Calculated properties

| Formula | Space group | Case | expt. | Theory | Remark | Result |
|---|---|---|---|---|---|---|
| UPS | P4/nmm | - | ordered moment 1.6 μB (ZrSiS type, for U) | HISS | - | largest atomic spin magnetic moment 1.848 μ_B |
| Cu2HgGeS2Se2 | C2 | Cl substituting for Se, 1 in 8 | - | HSE06 | - | theoretical largest energy gap near the Fermi level 0.499 eV; theoretical HOMO-LUMO gap 0.499 eV; total spin magnetic moment of the cell 1 μ_B; largest atomic spin magnetic moment 0.217 μ_B |
| AgAlSe2O8 | C2/m | In substituting for Al, 1 in 4 | - | PBEsol | - | substitution energy 3.67 eV |
| LuAlC | P21/m | - | - | r2SCAN | - | volume 15.3 Å³/atom |
| MgTi2FeIr2Ga2 | P-4m2 | neutral Ti on the Ir site (8-fold site), 32-atom simulation cell, with respect to the elemental phases | - | r2SCAN | - | formation energy E_f 2.77 eV |
| Rb2PdBr4Cl2 | I4/mmm | (101) facet, 11.8 Å thick film | - | r2SCAN+rVV10 | - | ionization potential (IP) 6.36 eV |
| CrMoAs2 | Pmc21 | (010) facet, 12.5 Å thick film | - | LDA | doubtful: it includes the strain energy of another functional's geometry | surface energy γ 2.56 J m-2 |
| MnFeSi2 | P4/mmm | neutral Si vacancy, 32-atom simulation cell, with respect to the elemental phases | - | r2SCAN | doubtful: the cells may be in different spin or electronic states, so their differences needn't come from the stated change | formation energy E_f 0.82 eV |
| Ti2Ir2Co2ZnAl | P-4m2 | neutral Zn on the Al site, 32 atoms per supercell | - | PBEsol | - | near-Fermi-level density of states (DOS, window half-width ≈ 0.4 eV) 0.467 states/eV per atom; spin polarization near E_F 30.40 %; total spin magnetic moment of the cell 2.929 μ_B; largest atomic spin magnetic moment 0.450 μ_B |
| LaCu2SnSb | - | (110) film, about 9 Å thick ({100} on the underlying tetragonal axes), with Zn for the outermost Cu | - | r2SCAN | - | theoretical energy band gap 0.00 eV |
| Y6IrO12 | R-3 | neutral O vacancy (next to 4 Y), 38 atoms per supercell | - | DD-PBE0 | - | theoretical largest energy gap near the Fermi level 1.710 eV; theoretical HOMO-LUMO gap 1.710 eV; total spin magnetic moment of the cell 4 μ_B; largest atomic spin magnetic moment 1.048 μ_B |
| TaWC2 | P-6m2 | (11-20) facet, 7.4 Å thick film | - | r2SCAN+SOC | - | near-Fermi-level density of states (DOS, window half-width ≈ 0.2 eV) 0.501 states/eV per atom |
| Ga4AlAsSb4 | Cm | (010) surface, 8.5 Å film | - | HSE06 | - | surface energy γ 0.54 J m-2 |
| HfW2TiSi4 | Pm | Al on the Si site (site 1 of 4), 1 out of 16 | - | HSE06 | - | substitution energy 0.75 eV |
| hafnium indium carbide MAX phase | - | - | a = 3.309, c = 14.723 Å (powder) | r2SCAN | - | length of lattice vector a 3.310 Å; length of lattice vector c 14.78 Å |
| alpha-stannous selenide | Pnma | Cl on the Se site, with 25% chlorine | - | r2SCAN+rVV10 | - | theoretical HOMO-LUMO gap 0.000 eV |